First-principles data

Task: estimate the MACE-MPA-0 (machine-learned potential) result for TaCr2C2 (R-3m).
Answer: cell volume per atom 10 Å3/atom

Task: estimate the DFT (r2SCAN) result for TiNbMo2O6 (R3).
Answer: cell volume per atom 11 Å3/atom

Q: What does HSE06+D3 give for TlGaCl6 (C2)?
A: The cell volume per atom is 27 Å3/atom.

Task: estimate the hybrid DFT (HSE06) result for Ag2HgSiOTe3 (Cm).
Answer: cell volume per atom 29 Å3/atom

Task: estimate the PET-OMat-S (machine-learned potential) result for GeC (P3m1).
Answer: cell volume per atom 12 Å3/atom

Q: What does DFT (r2SCAN) give for MoCr4In (F-43m)?
A: The cell volume per atom is 13 Å3/atom.

Q: What does DFT (r2SCAN) give for Sr4CuAuSb2 (P4/mmm)?
A: The cell volume per atom is 30 Å3/atom.

Q: What does hybrid DFT (HSE06) give for Cu2AlBS4 (Aem2)?
A: The cell volume per atom is 16 Å3/atom.

Q: What does vdW-DF2 give for Lu (P63/mmc) (-0.75% uniaxial strain parallel to [11-20])?
A: The cell volume per atom is 30 Å3/atom.
Experimentally, unstrained Lu (P63/mmc) has a volume of 29.50 Å³/atom (diffraction).

Q: What does DFT (PBEsol) give for Sr3Ni2O5 (Cmmm) (remark: doubtful)?
A: The cell volume per atom is 13 Å3/atom.

Q: What does vdW-DF-cx give for Mo3S2Te4 (P3m1) (at 1.5 GPa)?
A: The cell volume per atom is 23 Å3/atom.

Task: estimate the PET-MAD-S 1.6 (machine-learned potential) result for Ni2In-type BaF2 (pressurized to 12 GPa).
Answer: cell volume per atom 15 Å3/atom
Measurements on BaF2 (Fm-3m) at ambient pressure find a volume of 19.86 Å³/atom (diffraction).

Task: estimate the DFT (PBEsol) result for SrAl2P2 (P63/mmc).
Answer: cell volume per atom 22 Å3/atom

Q: What does PET-OMat-S (machine-learned potential) give for CrZnO2 (R-3m)?
A: The cell volume per atom is 12 Å3/atom.

Task: estimate the vdW-DF3-opt2 result for AuGaS2 (I-42d).
Answer: cell volume per atom 21 Å3/atom

Task: estimate the DFT (r2SCAN) result for Na4BaAs2 (R-3m).
Answer: cell volume per atom 27 Å3/atom